DFT results

With MACE-MPA-0 (machine-learned potential), we obtain for an ultrathin sheet of cadmium zinc chloride (CdZnCl$_{4}$) (ε$_{biax}$ = +1.2% in plane) a lowest optical phonon at the zone centre (negative if imaginary) of 45.55 cm⁻¹.
With RPBE, we obtain for potassium lanthanum tantalum oxide (KLa$_{2}$TaO$_{6}$) (space group P4mm) a formation energy of -2.78 eV per atom.
With r2SCAN meta-GGA, we obtain for silver nickel hafnium oxide (AgNiHfO$_{4}$) (space group Imma) a net magnetic moment of 0.14 μB per atom.
Calculations on TiVWGe6 (space group P2) (+2.4% uniaxial strain along [010]) with DFT-LDA yield a density of states within about 0.2 eV of the Fermi level of 0.499 states/eV per atom.
Calculations on Na$_{5}$H$_{7}$Se$_{4}$O$_{18}$ (space group P$\bar{1}$) (+1.2% biaxial strain parallel to (010)) with r2SCAN meta-GGA yield an energy relative to the unstrained cell of 0.436 meV/atom and a mean in-plane stress, positive in tension of 0.741 GPa.
Calculations on TlAlSSe (space group R3m) (+2.25% biaxial strain parallel to (0001)) with PET-OMat-S (machine-learned potential) yield a volume of 23.5 Å³ per atom.
Experiment gives Ni (Fm-3m) a C12 of 155 GPa (single crystal, mean of published measurements), a C44 of 120.1 GPa (single crystal, 303 K, rectangular parallelepiped resonance), an ordered moment of 0.62 μB (for Ni, neutron scattering), a Poisson's ratio of 0.31 (fcc, 298 K), a longitudinal speed of sound of 5.79 km/s and a transverse speed of sound of 2.96 km/s (polycrystal, 293 K). Calculations on fcc nickel with DFT-LDA yield an elastic constant C12 of 206.6 GPa, an elastic constant C44 of 159.6 GPa, a largest spin moment on one atom of 0.637 μB, a Poisson's ratio (Hill average) of 0.303, a longitudinal speed of sound in a polycrystal of 6.469 km/s and a transverse speed of sound in a polycrystal of 3.438 km/s.
Calculations on La4Y2O9 (space group C2/m) (-2.25% biaxial strain in the (001) plane, other dimensions held) with DFT (PBE) yield a hole mass (harmonic mean over directions) of 1.618 m_e.
Calculations on SnSiO$_{4}$ (space group Cmmm) (-3% biaxial strain parallel to (100)) with DFT (PBE) yield an energy relative to the unstrained cell of 30.29 meV/atom and a mean in-plane stress, positive in tension of -16.70 GPa.
With PET-OMat-S (machine-learned potential), we obtain for Sn$_{2}$Hg$_{2}$Se$_{3}$Te (space group Pmmm) a formation energy of -0.21 eV per atom.
Calculations on MoReS$_{3}$Te (space group P3m1) with DFT-LDA (remark: doubtful: it includes the strain energy of another functional's geometry) yield a formation energy of -0.61 eV per atom.
With PW91, we obtain for WC-type CrC (space group P-6m2) (-2% biaxial strain in the (0001) plane) a volume of 8.1 Å³ per atom.